Calculated properties

crystal, space group, case, functional, remark, volume per atom [A^3/atom], observed
AlC2InTi4, "P-6m2, No. 187", -, PBEsol, -, 14.2, -
Ag6Cl8Mg, "Fm-3m, No. 225", -, GFN1-xTB (tight binding), -, 22.2, -
ScInO3, P63/mmc, -, PET-OMat-S+D3(BJ) (machine-learned potential), -, 13.1, -
Ge2NiPt3Si2, "Pm, No. 6", -, PBE, -, 15.4, -
HfO8Ti2Zr, "Pm, No. 6", -, MACE-MPA-0+D3(BJ) (machine-learned potential), -, 11.6, -
InN, F-43m, -2% uniaxial strain along [111], PET-OMat-S (machine-learned potential), -, 15.9, unstrained InN (P63mc): volume = 15.39 Å³/atom (diffraction)
WZ gallium(III) arsenide, -, -, GFN1-xTB (tight binding), -, 24.1, GaAs (F-43m): volume = 22.59 Å³/atom (diffraction)
orthorhombic nickel germanide, "Pnma, No. 62", -, PW91, -, 13.8, volume = 13.40 Å³/atom (diffraction)
rhombohedral aluminium carbide, "R-3m, No. 166", +0.8% biaxial strain in the (0001) plane, PW91, -, 11.8, unstrained Al4C3 (R-3m): volume = 11.42 Å³/atom (diffraction)
CoFe2Mn, "P2/m, No. 10", -2% biaxial strain in the (001) plane, MEAM (force field), -, 11.4, -
LaNiGa2, Cmmm, -, r2SCAN, -, 19.7, -
TaNbP2, Imm2, +1% uniaxial strain along [010], r2SCAN, -, 15.9, -
BiLi4Nb2O12Ta, "R3, No. 146", -1.5% uniaxial strain along [0001], r2SCAN+D3(BJ), -, 10.5, -
Cd2Mg5O7, "C2/m, No. 12", -2% biaxial strain in the (001) plane, PBEsol, -, 10.3, -
B2FeNi, "Pmc21, No. 26", +0.8% uniaxial strain along [010], PET-OMat-S (machine-learned potential), -, 7.9, -
Ge (germanium), "P63/mmc, No. 194", -, PBEsol, -, 18.4, Ge (Fd-3m): volume = 22.63 Å³/atom (diffraction)
SSe3SnV, "P3m1, No. 156", -, PBE+D3(BJ), -, 21.6, -
Ti2CSi, R-3m, +0.8% biaxial strain in the (0001) plane, SevenNet-l3i5 (machine-learned potential), -, 13.1, -
PtMn3, Pm-3m, -, PBE, not the ground state, 12.1, volume = 14.08 Å³/atom (diffraction)
clinopyroxene CaCoO6Si2, -, +2% uniaxial strain along [010], rigid-ion Morse (force field), -, 11.4, unstrained CaCoO6Si2 (C2/c): volume = 11.09 Å³/atom (diffraction)
CSi11, P3m1, -, PBE, -, 18.8, -
Mn3NRh, "Pm-3m, No. 221", at 3 GPa, r2SCAN, -, 10.2, -
AlGa3O6, "R3, No. 146", -, PBEsol, -, 9.4, -
Mo5N8W3, "P-6m2, No. 187", at 8 GPa, r2SCAN, -, 9.9, -